Computed values

Hf5ZrN6 (space group P2/m, No. 10), neutral N vacancy defect (site 4 of 4), 24-atom cell
functional: PBEsol
near-Fermi-level density of states (DOS, window half-width ≈ 0.4 eV): 0.304 states/eV per atom

IrPtAl3 (space group P3m1)
functional: PBE
formation energy: -0.90 eV per atom

SnGe (space group F-43m, No. 216)
functional: PBEsol
lattice parameter a: 6.116 angstrom
crystallographic density Dx: 5.554 g/cm³
mean nearest-neighbour (NN) spacing: 2.649 angstrom
average nearest-neighbor distance around Sn (CN = 4): 2.649 angstrom

AlCl3, Ge on the Al site in a sheet, 12.5% Ge
functional: HSE06+D3(BJ)
IP: 6.91 eV

wurtzite CdO, (11-20) surface, 7.3 Å film
functional: HSEsol
IP: 6.83 eV

RbBr (space group Pm-3m), (110) surface, 5.6 Å film
functional: PBE+D3(BJ)
remark: doubtful: it includes the strain energy of another functional's geometry
surface energy: 0.27 J/m²

Zr2CS MAX phase (space group P63/mmc), B substituting for C, 1 in 8
functional: LDA
remark: doubtful: it includes the strain energy of another functional's geometry
substitutional energy: 0.62 eV

Na4SbVAs4 (space group I222, No. 23), (0 1 0) surface, 14.0 Å film
functional: PBE
mean nearest-neighbour (NN) spacing: 2.643 angstrom
film thickness (nucleus to nucleus): 14.20 angstrom
shortest interatomic distance: 2.301 angstrom

B3P2As (space group I-4m2, No. 119), neutral B vacancy defect (next to 2 As and 2 P), 30-atom cell, from the pure elements
functional: AM05
remark: doubtful: it includes the strain energy of another functional's geometry
defect formation energy: 3.06 eV

Sn2PtSSe5 (space group Cm, No. 8), two-dimensional structure, 2 layers
functional: r²SCAN
remark: doubtful
directional harmonic mean hole mass ⟨1/mh*⟩⁻¹: 1.574 m₀

Y3As2P (space group Immm, No. 71)
functional: SCAN
remark: doubtful: it includes the strain energy of another functional's geometry
formation energy: -1.79 eV per atom

Ba3GaN3 (space group P63/m), (0001) surface, 8.5 Å film
functional: vdW-DF-C09
conduction band minimum below the vacuum level: 1.77 eV

Pb, (001)-oriented slab, about 7 Å thick, with Bi for the outermost Pb
functional: r²SCAN
near-Fermi-level density of states (DOS, window half-width ≈ 0.2 eV): 0.597 states/eV per atom

Janus SnSSe, two-dimensional structure, 1 layer
functional: HSE06@PBE
remark: doubtful
IP: 6.44 eV

InAlAsSb (space group R3m, No. 160), (11-20) surface, 6.5 Å film
functional: PBE
IP: 4.93 eV

MgCdZn2O4 (space group Amm2, No. 38)
functional: PBEsol
effective mass of electrons: 0.17 m₀

Si3Ge2Sn (space group P3m1, No. 156), (11-20) surface, 6.1 Å film, hydrogen-capped
functional: RPBE
IP: 4.70 eV

SiO2, (110)-oriented slab, about 12 Å thick, with Se for the outermost O
functional: HSE06@PBE
IP: 7.31 eV

SnSi3 (space group Fmm2, No. 42), (0 1 0) surface, 9.6 Å film, hydrogen-capped
functional: r²SCAN
surface formation energy with respect to the bulk and H2 molecules: 0.319 J/m²

4H-SnS2 (space group P63mc), sheet, 1 layer
functional: LDA
conduction band minimum below the vacuum level: 5.53 eV
experiment: SnS2 (P-3m1): electron affinity = 4.16 eV (single crystal, 300 K, slight surface contamination, possible band bending, XPS and IPES)

HfTiGe2Si2 (space group F222), Sc substituting for Ti, 25% Sc
functional: PBE
near-Fermi-level density of states (DOS, window half-width ≈ 0.4 eV): 0.362 states/eV per atom

LiGaS2 (space group Pna2_1, No. 33), (0 1 0) surface, 15.8 Å film
functional: PBEsol
conduction band minimum below the vacuum level: 3.50 eV

WMo (space group Imma, No. 74)
functional: PBEsol
mean atomic volume: 15.5 Å³/atom

Pb2SeTe (space group P-1, No. 2), (0 0 1) surface, 7.3 Å film
functional: LDA
calculated direct band gap: 0.357 eV
experiment: bulk PbSe0.5Te0.5 (alloy, Fm-3m): band gap = 0.3 eV (300 K, optical gap)

Na2MnCl4 (space group Pbam), (010) surface, 11.8 Å film
functional: PBEsol
conduction band minimum below the vacuum level: 3.47 eV

tetragonal TiH2, (1 0 1) surface, 5.0 Å film
functional: PBE
work function Φ: 4.13 eV

Cs (space group Im-3m, No. 229)
functional: PBE
bulk modulus B: 8 GPa
experiment: bulk modulus = 2 GPa (298 K, isothermal)

Ta3CN2 (space group Amm2, No. 38), (0 1 0) surface, 13.7 Å film
functional: rev-vdW-DF2
near-Fermi-level density of states (DOS, window half-width ≈ 0.2 eV): 0.361 states/eV per atom

NiCdSb4 (space group P2_1/c, No. 14), (0 0 1) surface, 9.9 Å film
functional: PBE
surface energy: 0.27 J/m²

WP, (100)-oriented slab, about 11 Å thick, with N for the outermost P
functional: LDA
work function Φ: 5.05 eV

SnBiSbTe4 (space group R3m), sheet, 1 layer
functional: rev-vdW-DF2
conduction band minimum below the vacuum level: 4.51 eV

RuRhAl2, (110) film, about 10 Å thick, with Ti for the outermost Al
functional: PBEsol
near-Fermi-level density of states (DOS, window half-width ≈ 0.2 eV): 0.652 states/eV per atom